Simulation summary

Q: What does DFT-PBEsol give for InSc2YN4 [I4/mmm, No. 139] (remark: without LO-TO splitting)?
A: The ω_max(Γ) is 538 cm^-1.

Q: What does DFT-PBE give for GaScYN3 [Imm2, No. 44] (remark: without LO-TO splitting)?
A: The ω_max(Γ) is 563 cm^-1.

Q: What does SevenNet-l3i5 (machine-learned potential) give for AlAgSTe [R3m, No. 160] (remark: without LO-TO splitting)?
A: The ω_max(Γ) is 288 cm^-1.

Q: What does revPBE+D3(BJ) give for a sheet of BiSbSTe2 (remark: without LO-TO splitting)?
A: The ω_max(Γ) is 233 cm^-1.

Task: estimate the DFT-PBE result for TaRbO3 [Amm2, No. 38] (at the lattice parameters of KTaO3) (remark: without LO-TO splitting).
Answer: ω_max(Γ) 507 cm^-1

Q: What does DFT-PBE give for Sn2PbBaO6 [P4/mmm, No. 123] (remark: without LO-TO splitting)?
A: The ω_max(Γ) is 681 cm^-1.

Task: estimate the DFT-PBE result for AlInN2 [P3m1, No. 156] (at the lattice parameters of GaAlN2) (remark: without LO-TO splitting).
Answer: ω_max(Γ) 906 cm^-1

Q: What does PET-MAD-S 1.6 (machine-learned potential) give for hcp Li [P63/mmc, No. 194] (remark: without LO-TO splitting)?
A: The ω_max(Γ) is 301 cm^-1.

Q: What does PET-OMat-S (machine-learned potential) give for SnC [P63mc, No. 186] (remark: without LO-TO splitting)?
A: The ω_max(Γ) is 639 cm^-1.

Q: What does MEAM (force field) give for MnFeCo3Ni3 [R-3m] (remark: without LO-TO splitting)?
A: The ω_max(Γ) is 306 cm^-1.

Q: What does CHGNet 0.3.0 (machine-learned potential) give for B1 AlN ((110)-plane biaxial strain: -3%) (remark: without LO-TO splitting)?
A: The ω_max(Γ) is 461 cm^-1.
When AlN (F-43m) is measured, the highest zone-centre phonon is 646 cm⁻¹ (film, infrared spectroscopic ellipsometry).

Q: What does DFT (LDA) give for CSi3 [P3m1, No. 156] (remark: without LO-TO splitting)?
A: The ω_max(Γ) is 717 cm^-1.

Q: What does DFT (LDA) give for Ba2CsPI2 [P-6m2, No. 187] (sheared by +3.38% between the [0001] and [11-20] axes) (remark: without LO-TO splitting)?
A: The ω_max(Γ) is 229 cm^-1.

Q: What does Tersoff (force field) give for 4H-SiC [P63mc, No. 186] ((0001)-plane biaxial strain: +0.5%) (remark: without LO-TO splitting)?
A: The ω_max(Γ) is 985 cm^-1.
When unstrained SiC (3-layer polytype, F-43m) is measured, the highest zone-centre phonon is 795 cm⁻¹ (Raman).

Task: estimate the GFN1-xTB (tight binding) result for SnSiGe2 [I-42d] (-1% uniaxial strain along [001]) (remark: without LO-TO splitting).
Answer: ω_max(Γ) 357 cm^-1

Task: estimate the Stillinger-Weber (force field) result for Hg5SSe2Te2 [Imm2, No. 44] (remark: without LO-TO splitting).
Answer: ω_max(Γ) 330 cm^-1

Q: What does PET-MAD-S 1.6+D3(BJ) (machine-learned potential) give for BiPSeTe2 [R3m, No. 160] (remark: without LO-TO splitting)?
A: The ω_max(Γ) is 294 cm^-1.

Task: estimate the DFT-PBE result for Ga2SbF [R-3m, No. 166] (remark: without LO-TO splitting).
Answer: ω_max(Γ) 138 cm^-1

Q: What does DFT-PBEsol give for 2H delafossite InCuO2 (-3.6% biaxial strain parallel to (0001), zero out-of-plane strain) (remark: without LO-TO splitting)?
A: The ω_max(Γ) is 773 cm^-1.
Experiment gives unstrained InCuO2 (3-layer polytype, R-3m) a highest zone-centre phonon of 678 cm⁻¹ (powder, Raman).

Task: estimate the SevenNet-0 (machine-learned potential) result for Pb3GeSe4 [P4/mmm] (remark: without LO-TO splitting).
Answer: ω_max(Γ) 154 cm^-1

Q: What does DFT-PBEsol give for HfZrO4 [Pban] (remark: without LO-TO splitting)?
A: The ω_max(Γ) is 711 cm^-1.

Q: What does DFT-PBE give for ZnCd3Se4 [P-43m, No. 215] (at the lattice parameters of Cd3ZnS4) (remark: without LO-TO splitting)?
A: The ω_max(Γ) is 240 cm^-1.

Q: What does PET-MAD-S 1.6 (machine-learned potential) give for Ti3W4Ta [Cmmm, No. 65] (remark: without LO-TO splitting)?
A: The ω_max(Γ) is 212 cm^-1.

Task: estimate the SevenNet-0 (machine-learned potential) result for MoHfCN [R3m, No. 160] (remark: without LO-TO splitting).
Answer: ω_max(Γ) 529 cm^-1